Simulation summary

When Ga$_2$AlNP$_2$ (Imm2, No. 44) (external pressure of 2 GPa) is calculated with r2SCAN, the volume is 16.4 Å³/atom.

We ran PBEsol on Sr$_2$Mg$_2$Zn$_2$Si$_3$Ge (C2, No. 5) and found that its volume is 20.4 Å³/atom.

When Ba$_2$Mg$_2$As$_2$O (P6$_3$/mmc, No. 194) is calculated with PET-OMat-S (machine-learned potential), the volume is 25.7 Å³/atom.

We ran PET-OMat-S (machine-learned potential) on YZn$_2$Al (Amm2, No. 38) and found that its volume is 18.8 Å³/atom.

When BAl$_2$As$_2$Sb (Pm, No. 6) is calculated with MACE-MPA-0 (machine-learned potential), the volume is 21.7 Å³/atom.

When lanthanum indate (P6$_3$/mmc, No. 194) (-1% uniaxial deformation along [11$\bar{2}$0]) is calculated with r2SCAN, the volume is 15.7 Å³/atom. Measurements on unstrained LaInO3 (Pnma) find a volume of 13.97 Å³/atom (295 K, diffraction).

We ran HSE06 on Sc$_2$SeS (R$\bar{3}$m, No. 166) and found that its volume is 18.8 Å³/atom.

We ran r2SCAN on Mo$_5$Ge$_2$Si$_3$ (P4/mmm, No. 123) and found that its volume is 14.4 Å³/atom.

When CaMnS$_2$O$_8$ (C2/m, No. 12) is calculated with CHGNet 0.3.0 (machine-learned potential), the volume is 13.5 Å³/atom.

When Hf$_2$TiGeO$_8$ (Cmmm, No. 65) is calculated with r2SCAN, the volume is 11.2 Å³/atom.

We ran PBEsol on platinum digermanide (Pnnm, No. 58) and found that its volume is 17.4 Å³/atom. As measured, it has a volume of 17.39 Å³/atom (diffraction).

When BaSrTlTaO6 (F-43m) is calculated with HSE06, the volume is 14.6 Å³/atom.

We ran r2SCAN+SOC on Y$_2$PdTe (R3m, No. 160) and found that its volume is 27.4 Å³/atom.

We ran PET-MAD-S 1.6 (machine-learned potential) on Cd$_5$S$_2$Se$_2$Te (R3m, No. 160) and found that its volume is 22.7 Å³/atom.

We ran rVV10 on NbVN$_2$ (P3m1, No. 156) and found that its volume is 12.2 Å³/atom.

We ran GFN1-xTB (tight binding) on 2H-WS2 (P63/mmc) (-3% uniaxial strain along [1-100]) (remark: doubtful: it relaxed to a cell whose proportions differ from the given one's by over 8%) and found that its volume is 16.7 Å³/atom. In the lab, unstrained WS2 (P63/mmc) shows a volume of 17.68 Å³/atom (diffraction).

We ran OFR2 on Mg$_3$Zr$_2$ (R$\bar{3}$m, No. 166) and found that its volume is 22.7 Å³/atom.

When AlGa4N4P (Cm) is calculated with HSE06, the volume is 12.6 Å³/atom.

We ran HISS on Au$_3$Pd (Fmmm, No. 69) and found that its volume is 16.8 Å³/atom.

When Sr$_2$HfAlO$_6$ (Fm$\bar{3}$m, No. 225) is calculated with OFR2, the volume is 12.2 Å³/atom.

We ran r2SCAN on Y$_2$CoPtB (P4/mmm, No. 123) and found that its volume is 18.4 Å³/atom.

We ran PBEsol on TaMoCo$_2$ (Cmmm, No. 65) and found that its volume is 13.0 Å³/atom.

When shirokshinite (KNaMg$_2$Si$_4$O$_{10}$F$_2$) (-3% uniaxial deformation along [100]) is calculated with PBEsol, the volume is 12.0 Å³/atom. Experiment gives unstrained KNaMg2Si4O10F2 (C2/m) a volume of 12.02 Å³/atom (diffraction).

We ran MACE-MPA-0 (machine-learned potential) on YRhPtPd (Pmmm) and found that its volume is 17.6 Å³/atom.

When MgAg2SnSe4 (I-4) is calculated with r2SCAN, the volume is 27.4 Å³/atom.

When In$_3$GaSbAs$_3$ (Amm2, No. 38) is calculated with HSE06, the volume is 28.6 Å³/atom.

We ran rev-vdW-DF2 on magnesium telluride (P$\bar{3}$m1, No. 164) and found that its volume is 33.1 Å³/atom. In experiments on MgTe (P63mc), the volume is 33.00 Å³/atom (diffraction).

We ran SevenNet-l3i5 (machine-learned potential) on Ca$_3$SeC$_3$ (P$\bar{6}$m2, No. 187) (-0.75% uniaxial deformation along [0001]) and found that its volume is 19.1 Å³/atom.

We ran rev-vdW-DF2 on chalcopyrite zinc tin arsenide and found that its volume is 25.9 Å³/atom. Measurements on ZnSnAs2 (I-42d) find a volume of 25.04 Å³/atom (diffraction).

We ran PET-OMat-S (machine-learned potential) on Hf$_2$Cr$_3$Mn (R$\bar{3}$m, No. 166) and found that its volume is 14.6 Å³/atom.

When RuPt$_4$ (I4/m, No. 87) is calculated with r2SCAN, the volume is 14.9 Å³/atom.

We ran PET-OMAD-S (machine-learned potential) on TiCu3 (Pmmn) (-1.5% uniaxial strain along [100]) and found that its volume is 12.3 Å³/atom.